Calculated properties

| crystal | space group | case | functional | result | observed |
|---|---|---|---|---|---|
| zinc-blende SeZn | F-43m | +0.5% axial strain in the [110] direction | PET-OMat-S (machine-learned potential) | mean lattice thermal conductivity at 300 K 15.65 W/(m K); mean lattice thermal conductivity at 300 K with a single isotope of each element 16.50 W/(m K) | unstrained SeZn (F-43m): thermal conductivity 19 W/(m K) (300 K) |
| LiMgAs | F-43m | - | r2SCAN | mean lattice thermal conductivity at 300 K 11.13 W/(m K); mean lattice thermal conductivity at 300 K with a single isotope of each element 11.40 W/(m K) | - |
| C | Fd-3m | biaxially strained by -2.4% in the (110) plane | PET-OMAD-S (machine-learned potential) | mean lattice thermal conductivity at 300 K 2450 W/(m K); mean lattice thermal conductivity at 300 K with a single isotope of each element 3186 W/(m K) | unstrained C (diamond, Fd-3m): thermal conductivity 2000 W/(m K) |
| TiSi2C3 | P3m1 | at 5 GPa | PET-OMAD-S (machine-learned potential) | mean lattice thermal conductivity at 300 K 125.7 W/(m K); lattice thermal conductivity across the c axis at 300 K 157.1 W/(m K); lattice thermal conductivity along the c axis at 300 K 62.82 W/(m K); mean lattice thermal conductivity at 300 K with a single isotope of each element 142.3 W/(m K) | - |